Computed values

The (100) surface plane of layered perovskite Ca3Ti2O7 was studied in r2SCAN+rVV10, where its ionisation energy equals 4.67 eV.

Within r2SCAN, La4Pt2Bi [Cmcm, orthorhombic] is found to have a cell volume per atom of 32.2 Å3/atom.

Within HSE06, karrooite (MgTi2O5) [Cmcm, orthorhombic] is found to have a calculated minimum vertical gap between the valence and conduction bands of 4.54 eV. Experiment gives MgTi2O5 (Cmcm) a band gap of 3.6 eV (298 K).

Sr3Ga2O6 [P21] was studied in r2SCAN, where its density equals 4.66 g cm⁻³, its formation energy with respect to competing phases equals 48 meV/atom and its atomization energy per atom equals 5.15 eV atom⁻¹.

Within r2SCAN, half-Heusler TiPtSn is found to have a net magnetization of 0.00 μ_B/atom.

Within HSE06, ZnIn2TeS3 [Pm, monoclinic] is found to have a calculated energy gap of 0.36 eV.

NiV2S4 [P-3m1, trigonal] was studied in r2SCAN+rVV10, where its ΔHf equals -0.92 eV atom⁻¹.

Within r2SCAN, Mn2VGe [Fm-3m] is found to have a net magnetization of 1.23 μ_B/atom.

Within r2SCAN+rVV10, Sr3Sn4Sb [I4/mcm, tetragonal] is found to have a modulus of rigidity of 16 GPa and a Young's modulus of 42 GPa.

Within a learned potential, harmonic, on a structure that the potential relaxed and DFT didn't, CaMg7V8O16 [P-1, triclinic] is found to have a frequency of the softest zone-centre optic mode with a machine-learning interatomic potential (negative when imaginary) of 167 cm-1, a maximum phonon frequency at Γ from a machine-learned interatomic potential (no NAC) of 597 cm-1, a minimum phonon frequency over cell-doubling q-points with a machine-learned interatomic potential (negative values denote imaginary frequencies) of 104 cm-1, a wavenumber of the largest imaginary mode from a machine-learned force field (written as negative, 0 if absent) of 0 cm-1, a highest phonon wavenumber calculated with a machine-learning force field of 625 cm-1 and a first moment of the normalised phonon DOS from a machine-learned potential of 368 cm-1.

Ca3GaO [Pm-3m, cubic] was studied in r2SCAN+rVV10, where its cell volume per atom equals 21.5 Å3/atom.

Within r2SCAN, the point defect V_S^{0} in Ba4Al2Te2S5 [P4/mbm, tetragonal] (sulfur-rich environment) is found to have a defect formation energy of 3.89 eV.

Pb2TiO4 [Pnma, orthorhombic] was studied in r2SCAN+rVV10, where its ΔHf equals -2.09 eV atom⁻¹.

Within r2SCANh, Sr16Ge15RuO48 [Fm-3m, cubic] is found to have a calculated energy gap of 0.95 eV.

Within r2SCAN, against HSE06's band edges, the point defect F_i in ZnCN2 [I-42d, tetragonal] is found to have an energy of the defect's acceptor level (E_VBM = 0) of 1.22 eV and a deepest defect energy level (above the VBM or below the CBM, whichever is closer) of 1.22 eV.

Within PBEsol, rock salt ZrN [Fm-3m, cubic] (compare: structure) is found to have a volume calculated with the PBEsol functional of 11.79 Å3/atom and a PBEsol formation enthalpy ΔHf at 0 K of -1.933 eV atom⁻¹. In experiments on it, the volume is 11.99 Å³/atom (diffraction) and the formation enthalpy is -365.3 kJ/mol (298 K, NIST-JANAF thermochemical tables).

La2Zr2O7 pyrochlore (ion: Cu, by: interstitial, directions: 1) was studied in HSE06 (on a learned potential's structures, which DFT didn't relax again where its forces were small, with any size correction from that potential's own relaxations, and in HSE06's lattice), where its HSE06 migration barrier of interstitial Cu along the lowest-energy path equals 1.256 eV.

Within r2SCAN+U, Mg4Mo3O12 [Pnma, orthorhombic] is found to have an O vacancy formation energy E_vac at the surface of 4.23 eV.

Within r2SCAN, the (110) surface plane of RhPtBe2 [Fm-3m, cubic] is found to have a vacuum work function of 4.97 eV.

The (101) surface of FePb2 [I4/mcm] was studied in r2SCAN, where its vacuum work function equals 3.89 eV.

Within r2SCAN+rVV10, TaNi2Se2 [Pnma, orthorhombic] is found to have an exfoliation energy of 25.09 meV/Å^2.

Within r2SCAN, CaLaN4 [P4/mmm, tetragonal] is found to have a net magnetization of 0.00 μ_B/atom.

The (114) surface plane of CaCu7P8N16 [I-4, tetragonal] was studied in r2SCAN, where its surface energy per unit area equals 0.60 J/m^2.

Within r2SCAN, the (001) surface plane of Hf4O [Cmce, orthorhombic] (remark: on (001), with the saddle 3.34 eV below the gas) is found to have a r2SCAN E_act for surface dissociation of N2 (gas-phase initial state) of 0.00 eV.

Within r2SCAN, InGa3O6 [Cm] is found to have a r2SCAN high-frequency relative permittivity of 3.88.

Within G₀W₀@r2SCAN (with r2SCAN's spin-orbit coupling added), HgGa4As4S [R3m, rhombohedral] is found to have a calculated minimum direct band gap (G0W0+SOC) of 1.00 eV and a calculated offset of the smallest direct gap above the band gap in G0W0 with SOC of 0.00 eV.

CaScGaO4 [R3m, rhombohedral] was studied in the study of doping limits (r2SCAN, against HSE06's band edges), where its n-type dopability limit below the conduction-band minimum (CBM) equals 1.08 eV and its p-type doping limit relative to the valence band maximum equals 3.74 eV.

Sr16LuRh7Ta8O48 [I4/m] was studied in r2SCANh, where its calculated energy gap equals 2.63 eV.

Within RPBE, the (11-24) surface plane of ZrTiTe3 [P-31c, trigonal] (slab: large) is found to have a H adsorption energy (RPBE) of 0.07 eV.

Within r2SCAN, the (110) surface plane of Hf2Ni3Cu4 [C2/m, monoclinic] (spin-paired calculation) is found to have a surface energy per unit area of 2.26 J/m^2.

AuIn [Pnma, orthorhombic] was studied in r2SCAN, where its ΔHf equals -0.26 eV atom⁻¹. Measurements on AuIn (phase not stated) find a formation enthalpy of -10.8 kcal/mol (298.15 K).

Within r2SCAN+U, FeSnF6 [P-1] is found to have a net magnetization of 0.00 μ_B/atom.